Bi4O12Ti3 in C2/m by PBE0 => calculated direct gap Eg,dir 4.616 eV
GeSeSn4Te4 in R3m, (0001) in-plane biaxial strain of +1.2% by DFT (LDA) (remark: doubtful: the gap is so narrow that the bands may be crossed or inverted) => calculated direct gap Eg,dir 0.175 eV
PbS4Si in I-4 by PET-OMat-S (machine-learned potential) (remark: doubtful: it relaxed to a cell whose proportions differ from the given one's by over 8%; without LO-TO splitting) => highest phonon wavenumber at q = 0 (without LO–TO splitting) 510 cm-1
AgBi3Na2S6 in C2/m by DFT (PBE) => mean atomic volume 23.8 Å³ per atom
InAl3P2As2 in R3m, -2.25% biaxial strain in the (0001) plane, other dimensions held by DFT (PBEsol) => directionally averaged hole effective mass (harmonic mean) 0.289 m_e, energy relative to the unstrained structure 13.88 meV/atom, mean in-plane stress σ∥ (positive = tensile) -4.496 GPa
HfNbO6Sr2 in P4/mmm by DFT (PBEsol) => mean atomic volume 13.4 Å³ per atom
MoTa3 in P2/m by DFT (PBEsol) => crystal density 15.57 g/cm^3, mean nearest-neighbour (NN) spacing 2.774 Å, a-axis length 2.842 Å, unit-cell edge length b 4.550 Å, unit-cell edge length c 5.358 Å, lattice parameter β (conventional cell) 100.5 deg
hexagonal Mg2Ni by DFT (LDA) => N(E) within ~0.4 eV of EF 0.502 states/eV per atom
H2MnO2, nanosheet, under an in-plane biaxial strain of +1% by PBE+D2 => EA 1.86 eV
C2GeRe4SiY2 in Amm2, (001) in-plane biaxial strain of -1.2% by MACE-MPA-0 (machine-learned potential) => energy relative to the unstrained structure 3.466 meV/atom, mean in-plane stress σ∥ (positive = tensile) -2.907 GPa
δ-MoN in P63mc, (0001) in-plane biaxial strain of +0.8% by PET-OMat-S (machine-learned potential) => energy relative to the unstrained structure 2.055 meV/atom, mean in-plane stress σ∥ (positive = tensile) 4.082 GPa
orthorhombic-I HfO2, (100) in-plane biaxial strain of +1.6% by HSE06@PBE => calculated direct gap Eg,dir 5.849 eV [lab value: unstrained HfO2 (monoclinic, P21/c): smallest direct gap = 5.61 eV (powder, 300 K, diffuse reflectance)]
CdPSe3 in R-3, (0001) in-plane biaxial strain of -1% by r2SCAN+D3(BJ) => a-axis length 6.452 Å, unit-cell edge length c 20.26 Å, crystal density 5.187 g/cm^3, mean nearest-neighbour (NN) spacing 2.307 Å, d_min(Cd–first shell) 2.801 Å, maximum first-shell bond length around cadmium 2.845 Å [lab value: unstrained CdPSe3 (rhombohedral, R-3): density = 5.2 g/cm³ (calculated from X-ray cell); unstrained CdPSe3 (R-3): a = 6.508, c = 20.056 Å (295 K, powder X-ray diffraction)]
AlAs2B in Cm, (001) in-plane biaxial strain of +0.5% by DFT (PBEsol) => maximum first-shell bond length around arsenic 2.606 Å, (001) out-of-plane strain -0.287 %
FeNi in Fmmm, +2% strain applied along the [100] axis by DFT (PBE) => calculated band-gap energy 0.00 eV
AlPS2Te2 in C2, (001)-plane biaxial strain: +3%, cell clamped out of plane by PBE+D3(BJ) => energy relative to the unstrained structure 4.240 meV/atom, mean in-plane stress σ∥ (positive = tensile) 0.784 GPa
Ba2LaNbO6 in C2/m by DFT (PBEsol) => La-site bond length averaged over the 6 nearest neighbours 2.370 Å
NbO6Sr2Ti in P4/mmm, (001) in-plane biaxial strain of +3% by DFT (PBE) => (001) out-of-plane strain -1.570 %
MgOS in R3m, (0001) in-plane biaxial strain of +0.8% by CHGNet 0.3.0 (machine-learned potential) => mean atomic volume 14.4 Å³ per atom
h-BN in P63/mmc, +3% uniaxial strain along [0001], other dimensions held by rev-vdW-DF2 => electron effective mass 0.57 m_e
GaIn2P3 in P3m1 by DFT (PBE) => ΔHf -0.26 eV per atom
Li2CoTiO4 in P2/m by DFT (PBEsol) => calculated band-gap energy 0.00 eV
C2CrTa2 in R-3m, AFM, alternating (0001) planes by DFT (LDA) => net spin moment 0.00 μ_B/atom
ordered InP0.5Sb0.5 in R-3m, (0001) in-plane biaxial strain of +3% by DFT (PBEsol) => a-axis length 4.049 Å, unit-cell edge length c 20.49 Å, crystal density 6.545 g/cm^3, mean nearest-neighbour (NN) spacing 2.833 Å, d_min(P–first shell) 2.764 Å, maximum first-shell bond length around phosphorus 2.764 Å